First-principles data

GeSi₃C₄ in R3m, rhombohedral
functional: GGA-PBE
a: 3.144 Å
c lattice constant: 30.82 Å
mass density: 3.868 g/cc
average nearest-neighbor distance ⟨d_NN⟩: 1.906 Å
average bond length from Ge to its 4 closest atoms: 1.966 Å

hafnium titanium silicide (HfTiSi₂) in Pmn2₁, orthorhombic
functional: r²SCAN
a: 3.698 Å
cell parameter along the b axis: 6.686 Å
c lattice constant: 5.127 Å

ZrN in P63/mmc
functional: GGA-PBE
a: 3.192 Å
c lattice constant: 5.502 Å

KB₃H₃ in Fm3̄m, cubic
functional: GGA-PBEsol
a: 8.690 Å
mass density: 1.509 g/cc
average nearest-neighbor distance ⟨d_NN⟩: 1.481 Å
average bond length from K to its 24 closest atoms: 3.150 Å
experiment: a = 8.839 Å (crystal structure determination)

sodium lithium gallium hydride (NaLiGaH₂), slab model of the (110) surface, film thickness ~8 Å, plane indexed on the ordered lattice
functional: GGA-PBE
a: 4.260 Å
cell parameter along the b axis: 14.35 Å
thickness t measured between outermost atomic centres: 7.094 Å

cobalt nickel arsenide (CoNiAs₂) in P3̄m1, trigonal
functional: GGA-PBE
a: 3.608 Å
c lattice constant: 5.019 Å
mass density: 7.852 g/cc
average nearest-neighbor distance ⟨d_NN⟩: 2.419 Å
shortest interatomic distance: 2.407 Å

tetragonal rutile SnO₂, point defect Cl_{O}, -0.8% biaxial strain in the (001) plane, 1/16 doping
functional: GGA-PBEsol
a: 4.735 Å
c lattice constant: 3.361 Å
doped-site bond distance d_avg, averaged over the 3 nearest neighbours: 2.422 Å
relative change in volume per atom: 3.877 %

CrSiTe₃ in R3̄, rhombohedral, point defect Bi_{Si}, site fraction 1/6
functional: PBE+D3(BJ)
a: 6.785 Å
c lattice constant: 19.92 Å
doped-site bond distance d_avg, averaged over the 4 nearest neighbours: 2.922 Å
relative change in volume per atom: 1.737 %